When rock-salt GaAs is calculated with RPBE, the volume is 20.6 Å³/atom. As measured, GaAs (F-43m) has a volume of 22.59 Å³/atom (diffraction). When rock-salt ScSb (Fm-3m) is calculated with r2SCAN meta-GGA, the volume is 25.4 Å³/atom. In experiments on ScSb (Fm-3m), the volume is 24.87 Å³/atom (diffraction). We ran PBE+D3(BJ) on Hf3VS8 (P2/m) and found that its volume is 20.4 Å³/atom. When Cd₃MgSe₃Te (P3m1, #156) is calculated with GGA-PBEsol, the volume is 29.3 Å³/atom. When TiTaWMo (Cmm2, #35) (biaxial ε_∥ = -0.8%, (010) plane) is calculated with GGA-PBE, the density of states within about 0.2 eV of the Fermi level is 1.099 states/eV per atom, the energy relative to the unstrained cell is 1.551 meV/atom and the mean in-plane stress, positive in tension is -2.039 GPa. When LiLa₄VO₈ (Cmmm, #65) is calculated with PBE+U, the largest spin moment on one atom is 1.790 μB. When a sheet of Sb2Ge3O9 is calculated with r2SCAN meta-GGA, the lattice constant a is 7.244 Å, the lattice constant b is 7.247 Å, the mean distance to the nearest neighbour is 1.775 Å, the height between the outermost atoms is 4.809 Å, the shortest distance from O to its first shell of neighbours is 1.745 Å and the longest distance from O to its first shell of neighbours is 1.946 Å. We ran GGA-PBEsol on Al₃P₂As (Imm2, #44) (-1% [001] uniaxial strain) and found that its static dielectric constant is 10.9. We ran GGA-PBEsol on Co₃NiSi₈ (Pm3̄m, #221) and found that its lattice constant a is 5.323 Å, its density is 5.067 g/cm³ and its mean distance to the nearest neighbour is 2.301 Å. We ran CHGNet 0.3.0 (machine-learned potential) on La₂FeBiO₆ (R3̄, #148) (remark: not the ground state; without LO-TO splitting) and found that its highest zone-center phonon is 485 cm-1. When Zn₂TiSnO₆ (C2/m, #12) is calculated with RPBE+U, the volume is 13.0 Å³/atom. We ran rev-vdW-DF2 on SnNbMoSe₆ (P3m1, #156) and found that its calculated band gap is 0.00 eV. We ran vdW-DF-cx on TiMo₃S₈ (P6̄m2, #187) and found that its volume is 17.8 Å³/atom. We ran HSE06@PBE on zinc-blende GaN (uniaxial strain ∥ [111]: +3%, transverse dimensions constant) and found that its calculated band gap is 2.44 eV. As measured, unstrained GaN (cubic, F-43m) has a band gap of 3.23 eV (300 K). When HfZrN₂ (P4/mmm, #123) is calculated with WC+SOC, the density of states within about 0.2 eV of the Fermi level is 0.302 states/eV per atom and the mean Fermi velocity is 10.28 10⁵ m/s. We ran r2SCAN meta-GGA on ZrSiC₂ (P3m1, #156) and found that its density is 4.458 g/cm³, its mean distance to the nearest neighbour is 1.991 Å, its lattice constant a is 3.318 Å, its lattice constant c is 11.20 Å and its mean distance from the Zr site to its 4 nearest neighbours is 2.144 Å. When CdHgSe2 (R3m) is calculated with GGA-PBEsol (remark: without LO-TO splitting), the highest zone-center phonon is 182 cm-1. When Ta₂NbSi₆ (C222, #21) is calculated with PET-OMat-S (machine-learned potential), the volume is 14.7 Å³/atom. When NiCO₃ (R3̄c, #167) is calculated with LDA+U, the volume is 8.3 Å³/atom. Experimentally, it has a volume of 8.98 Å³/atom (diffraction). When HfTiO₄ (Pc, #7) (in the HfZrO₄ lattice) is calculated with GGA-PBEsol, the calculated band gap is 2.76 eV. Experimentally, HfTiO4 (orthorhombic, Pbcn) has an optical gap of 3.42 eV (film, annealed, indirect allowed transition, XPS Hf:Ti 0.38:0.62, optical absorption). We ran GGA-PBEsol on TaNb₂C₃ (P6̄m2, #187) (biaxial ε_∥ = -1.2%, (0001) plane) and found that its density of states within about 0.4 eV of the Fermi level is 0.416 states/eV per atom, its energy relative to the unstrained cell is 7.216 meV/atom and its mean in-plane stress, positive in tension is -7.555 GPa. When Co₂Cu₂AlGaAs₂ (Pm, #6) is calculated with GGA-PBE, the shortest distance from Ga to its first shell of neighbours is 2.390 Å and the longest distance from Ga to its first shell of neighbours is 2.891 Å. We ran MACE-MPA-0 (machine-learned potential) on TiGe (P4/nmm) and found that its formation energy is -0.43 eV/atom. When HfZrTiN₃ (Imm2, #44) (uniaxial strain ∥ [100]: +1.5%, transverse dimensions constant) is calculated with GGA-PBEsol, the density of states within about 0.2 eV of the Fermi level is 0.380 states/eV per atom, the energy relative to the unstrained cell is 3.559 meV/atom and the uniaxial stress, positive in tension is 6.982 GPa.